KY5Ag4O10 [R-3m] was studied in r2SCAN, where its enthalpy of formation equals -2.59 eV/atom.
Within PBE, CsPdP [P4/nmm] is found to have an enthalpy of formation of -0.45 eV/atom.
In the lab, BaClF (P4/nmm) shows a volume of 23.56 Å³/atom (diffraction). Within PBE, matlockite-type BaClF [P4/nmm] is found to have an atomic volume of 24.0 A^3/atom.
MgScV2O6 [P1] was studied in r2SCAN+U, where its ρ_calc equals 4.29 g cm⁻³ and its E_compound − E_competing phases equals 43 meV atom⁻¹.
trigonal NaU₂Br₆ [P-3, #147] was studied in r2SCAN+rVV10, where its ρ_calc equals 6.44 g cm⁻³, its E_compound − E_competing phases equals 100 meV atom⁻¹, its cohesive energy Ec equals 4.06 eV/atom and its DOS at EF equals 0.99 per eV per atom.
orthorhombic Zr₂Br₅Cl [Amm2, #38] was studied in r2SCAN+rVV10, where its total magnetic moment per atom equals 0.00 μB per atom.
Within r2SCAN+rVV10, orthorhombic Cs₂CuBi [Cmcm, #63] is found to have a total magnetic moment per atom of 0.00 μB per atom.
Within r2SCAN, YIrSn [Pnma] is found to have an enthalpy of formation of -0.91 eV/atom.